Computed values

compound & symmetry & system & method & remark & result & experiment \\
\hline
AcCuF6 & R-3m & - & vdW-DF2 & doubtful & hole mass (harmonic mean over directions) 1.639 m_e & - \\
Cs2CaClI3 & Immm & (010) surface, 15.1 Å film & r²SCAN+D3(BJ) & - & electron affinity 1.4 eV & - \\
V4AuCuC2 & P-6m2 & substitutional Zn impurity at the Cu site, 1 in 4 & DFT (PBEsol) & - & density of states within about 0.4 eV of the Fermi level 0.649 states/eV per atom & - \\
CsAc2F7 & Cmmm & (100) face, 11.6 Å film & DFT (r2SCAN) & - & electron affinity 1.5 eV & - \\
In5AsSb4 & C2/m & neutral Sb vacancy (site 1 of 2), 30-atom cell, from the pure elements & DFT (r2SCAN) & doubtful: it includes the strain energy of another functional's geometry & defect formation energy 0.2 eV & - \\
La5Ru2Zn & Fmmm & substitutional Hf impurity at the La site (3-fold site), 1 in 20 & MS-PBEl & - & density of states within about 0.4 eV of the Fermi level 0.919 states/eV per atom & - \\
CoCu3 & C2/m & (010) face, 6.1 Å film & DFT (r2SCAN) & - & net moment 0.5 μB per atom & - \\
Sc3Cu3SeS5 & P31m & - & hybrid DFT (HSE06) & - & density 4.133 g/cm³; mean distance to the nearest neighbour 2.367 Å; lattice constant a 6.545 Å; lattice constant c 6.116 Å; mean distance from Se to its 3 nearest neighbours 2.493 Å; mean distance from S to its 3 nearest neighbours 2.407 Å & - \\
Hf3Co7Ni2 & C2/m & substitutional Zn impurity at the Ni site, 1 in 6 & DFT (r2SCAN) & - & density of states within about 0.4 eV of the Fermi level 0.815 states/eV per atom; spin polarisation near the Fermi level -39.24 %; net spin moment of the cell 25.8 μB; largest spin moment on one atom 1.579 μB & - \\
Ga4PAs2Sb & Amm2 & neutral Ga vacancy (next to 2 As and 2 Sb), 32-atom cell, from the pure elements & hybrid DFT (HSE06) & doubtful: it includes the strain energy of another functional's geometry & defect formation energy 2.5 eV & - \\
GeSi8C & Cm & substitutional Sn impurity at the Si site (site 5 of 8), 2.08% Sn & DFT (r2SCAN) & - & computed gap between filled and empty levels 0.000 eV & - \\
AgCu & Cmmm & - & hybrid DFT (HSE06) & doubtful: it includes the strain energy of another functional's geometry & energy of formation 0.1 eV per atom & - \\
Hf4C2SbTe & P-6m2 & Si substituting for C, 1 in 8 & r²SCAN+SOC & - & substitution energy 1.7 eV & - \\
MgTa2O6 & P42/mnm & Sb substituting for Mg, 1 in 4 & DFT (r2SCAN) & - & lattice constant a 4.769 Å; lattice constant c 9.327 Å; mean distance from the doped site to its 6 nearest neighbours 2.216 Å; change in volume per atom 3.408 % & - \\
Bi3Se4 & R-3m & substitutional Ge impurity at the Bi site (site 2 of 2), 1 in 12 & rVV10 & doubtful & density of states within about 0.4 eV of the Fermi level 0.368 states/eV per atom & - \\
Zn2In2PNO2 & Pm & - & SevenNet-l3i5 (machine-learned potential) & - & volume 16 Å³ per atom & - \\
SrSnGeO5 & C2/c & - & hybrid DFT (HSE06) & - & lattice constant a 6.941 Å; lattice constant b 9.301 Å; lattice constant c 7.343 Å & - \\
CaF2-type uranium dinitride & - & - & DFT (r2SCAN) & - & volume 12 Å³ per atom & volume = 12.40 Å³/atom (diffraction) \\
SrCuInSe3 & P21/m & (010) face, 8.1 Å film & DFT (r2SCAN) & - & electron affinity 3.6 eV & - \\
Al2PAs & R3m & neutral As vacancy (site 1 of 4), 48-atom cell, from the pure elements & hybrid DFT (HSE06) & doubtful: it includes the strain energy of another functional's geometry & defect formation energy 4.5 eV & - \\
TiNi3Zn2 & P-3m1 & substitutional Co impurity at the Ni site (next to 1 Ti and 7 Zn), 4.17% Co & hybrid DFT (HSE06) & - & density of states within about 0.4 eV of the Fermi level 0.508 states/eV per atom & - \\
Ca3N2 & P-3m1 & (11-20) surface, 7.7 Å film & r²SCAN+rVV10 & - & surface energy 1.2 J/m² & - \\
double perovskite NaMgLaWO6 & C2/m & - & DFT (PBEsol) & - & computed widest gap near the Fermi level 3.127 eV; computed gap between filled and empty levels 3.127 eV & - \\
LaBiO4 & C2/c & (001) surface, 10.3 Å film & hybrid DFT (HSE06) & - & ionization potential 6.7 eV & - \\